Within DFT (PBEsol), CdKO2Rb (space group I4mm) (-1.5% biaxial strain in the (001) plane) is found to have an average volume per atom of 22.2 Å^3/atom. SrAlBi2 (space group P4/mmm) was studied in TM, where its average volume per atom equals 28.3 Å^3/atom. Ge2Nb3SiTi3 (space group P-62m) was studied in DFT (PBEsol), where its average volume per atom equals 15.9 Å^3/atom. Within DFT (PBEsol), AgCoW2 (space group Pmm2) (at 8 GPa) is found to have an average volume per atom of 13.9 Å^3/atom. AsP2SbY4 (space group Cmmm) was studied in DFT (PBEsol), where its average volume per atom equals 24.1 Å^3/atom. Within DFT (PBEsol), AlNb4 (space group Fmmm) is found to have an average volume per atom of 17.1 Å^3/atom. F6NbZn (space group Fm-3m) (-1% biaxial strain in the (001) plane) was studied in r2SCAN meta-GGA, where its average volume per atom equals 15.7 Å^3/atom. In the lab, unstrained Zn2GeO4 (R-3) shows a volume of 13.41 Å³/atom (diffraction). Within HSE06 hybrid DFT, zinc germanate (space group R-3) (-1% uniaxial strain along [0001]) is found to have an average volume per atom of 13.4 Å^3/atom. Experiment gives AuCu (P4/mmm) a volume of 14.39 Å³/atom (diffraction). Within CHGNet 0.3.0 (machine-learned potential), AuCu (space group Pm-3m) is found to have an average volume per atom of 14.9 Å^3/atom. ZrSc2Pt3In3 (space group Amm2) was studied in DFT (PBEsol), where its average volume per atom equals 18.9 Å^3/atom. Bi2N2OSTh4 (space group C222) was studied in SevenNet-l3i5 (machine-learned potential), where its average volume per atom equals 23.3 Å^3/atom. Within WC, Ga2AsBi (space group I-42d) (at 3 GPa) is found to have an average volume per atom of 25.7 Å^3/atom. In experiments on NpCo2 (Fd-3m), the volume is 14.56 Å³/atom (diffraction). Within DFT (PBEsol), NpCo2 (space group Fd-3m) is found to have an average volume per atom of 13.0 Å^3/atom. Al4Cr (space group I4/m) (spins alternating (001) planes) was studied in r2SCAN meta-GGA, where its average volume per atom equals 15.0 Å^3/atom. C4SiTa2Ti (space group P3m1) (P3m1 order with 40% unlike pairs) was studied in DFT (PBEsol), where its average volume per atom equals 12.7 Å^3/atom. As measured, C6H6N2O5 (P21/c) at ambient pressure has a volume of 10.14 Å³/atom (150 K, diffraction). C6H6N2O5 (space group P21/c) (at 1 GPa) was studied in rVV10, where its average volume per atom equals 9.3 Å^3/atom. Within DFT (PBEsol), HMnOI (space group Pmc21) (-1% biaxial strain in the (010) plane) is found to have an average volume per atom of 15.7 Å^3/atom. Within r²SCAN+rVV10, Ge2HfSi (space group Amm2) is found to have an average volume per atom of 21.7 Å^3/atom. CSc2Sr4 (space group I41/amd) (at 3 GPa) was studied in r2SCAN meta-GGA, where its average volume per atom equals 32.7 Å^3/atom. Within r2SCAN meta-GGA, Cl6InNa3 (space group R3) is found to have an average volume per atom of 24.9 Å^3/atom. Measurements on C6N12O16 (P21/c) at ambient pressure find a volume of 12.14 Å³/atom (298 K, diffraction). C6N12O16 (space group P21/c) (at 1 GPa) was studied in r²SCAN+D3(BJ), where its average volume per atom equals 11.0 Å^3/atom. Co2CrGe Heusler alloy (-1.5% biaxial strain in the (110) plane) was studied in MS2, where its average volume per atom equals 11.3 Å^3/atom. Within PET-OMat-S (machine-learned potential), vanadium oxydifluoride (space group C2/c) is found to have an average volume per atom of 13.2 Å^3/atom. Within PET-MAD-S 1.6 (machine-learned potential), epsilon1-copper germanide (space group Pmmn) is found to have an average volume per atom of 12.3 Å^3/atom.